At the MACE-MPA-0 (machine-learned potential) level, Y₄Pd₄AlBi (No. 83) (-3% strain applied along the [100] axis) shows a V/N of 22.5 Å³/atom.
According to PBEsol, LaScS₃ (No. 156) has a V/N of 22.3 Å³/atom.
As measured, unstrained CdF2 (Fm-3m) has a volume of 13.03 Å³/atom (diffraction). At the PBEsol level, CdF₂ (No. 136) (-2.4% equibiaxial strain in (001)) shows a V/N of 15.0 Å³/atom.
According to r2SCAN, TaNb4As5 (C2/m) has a V/N of 18.4 Å³/atom.
According to PET-MAD-S 1.6 (machine-learned potential), Cs2SnBrClI4 (I4mm) has a V/N of 41.6 Å³/atom.
At the optB88-vdW level, LaIr₃Pb₂ (No. 191) shows a V/N of 22.0 Å³/atom.
When unstrained LiOH (P4/nmm) is measured, the volume is 9.08 Å³/atom (diffraction). According to PET-OMat-S+D3(BJ) (machine-learned potential), LiOH (P4/nmm) (+1% biaxial strain in the (001) plane) has a V/N of 8.5 Å³/atom.
According to PET-MAD-S 1.6 (machine-learned potential), HgZnTe₂ (No. 160) has a V/N of 31.9 Å³/atom.
As measured, unstrained RbBr (Fm-3m) has a volume of 40.65 Å³/atom (diffraction). According to PBEsol, rock-salt RbBr (Fm-3m) (+1% biaxial strain in the (001) plane) has a V/N of 40.8 Å³/atom.
According to PBEsol, Ti₂Te₃ (No. 163) (+0.8% strain applied along the [0001] axis) has a V/N of 23.8 Å³/atom.
As measured, unstrained Sb2WO6 (P-1) has a volume of 14.04 Å³/atom (295 K, diffraction). At the MACE-MPA-0+D3(BJ) (machine-learned potential) level, Sb₂WO₆ (No. 41) (-3% equibiaxial strain in (001)) (remark: doubtful: it relaxed to a cell whose proportions differ from the given one's by over 8%) shows a V/N of 13.6 Å³/atom.
At the PBEsol level, HfZr₂TaSi₄ (No. 47) shows a V/N of 16.9 Å³/atom.
At the PBE level, Ta₂NbMoCo₈ (No. 156) (-0.8% strain applied along the [0001] axis) shows a V/N of 12.6 Å³/atom.
As measured, Ge (P43212) has a volume of 20.45 Å³/atom (diffraction). According to PW91, Ge (No. 96) has a V/N of 21.8 Å³/atom.
At the SevenNet-l3i5 (machine-learned potential) level, CdSc₂O₄ (No. 82) shows a V/N of 17.5 Å³/atom.
According to SevenNet-0+D3(BJ) (machine-learned potential), GaAl2PAs2 (Cm) (-0.75% biaxial strain in the (001) plane) has a V/N of 21.7 Å³/atom.
At the LDA level, Ga₂PAs (No. 156) (+0.8% strain applied along the [0001] axis) shows a V/N of 20.9 Å³/atom.
At the LDA level, Al₄P₃N (No. 215) shows a V/N of 17.0 Å³/atom.
At the GFN1-xTB (tight binding) level, Si₃Ge₂Sn (No. 44) (+2.4% equibiaxial strain in (001)) shows a V/N of 24.8 Å³/atom.
According to PBE+SOC, In5Sn (R32) (-1% biaxial strain in the (0001) plane) has a V/N of 27.5 Å³/atom.
At the r2SCAN level, B2 PdAl shows a V/N of 14.2 Å³/atom.
According to PBEsol, MgCaO₂ (No. 166) has a V/N of 11.4 Å³/atom.
According to PW91, Pt₂IrAg (No. 12) has a V/N of 15.8 Å³/atom.
According to PBEsol, LuYAl₂O₆ (No. 155) has a V/N of 9.9 Å³/atom.
According to PET-OMat-S (machine-learned potential), MnCo₆Pt (No. 123) (-2% strain applied along the [110] axis) has a V/N of 11.2 Å³/atom.
At the PBEsol level, AuPd3Sn4 (C2/m) shows a V/N of 20.6 Å³/atom.
At the PBEsol level, Ga2AsSb (P3m1) shows a V/N of 25.6 Å³/atom.
At the SevenNet-0 (machine-learned potential) level, In₃PSb₂ (No. 156) shows a V/N of 33.1 Å³/atom.
At the PBEsol level, Lu₂YSc₃O₉ (No. 156) shows a V/N of 11.8 Å³/atom.
At the PBEsol level, Co2Ni3Si10 (R-3m) (+0.8% biaxial strain in the (0001) plane) shows a V/N of 12.9 Å³/atom.
At the PET-MAD-S 1.6 (machine-learned potential) level, Pd₃As (No. 82) (-1% equibiaxial strain in (001)) shows a V/N of 15.2 Å³/atom.
According to PBE, YMn4Sn8 (I4/mmm) has a V/N of 22.0 Å³/atom.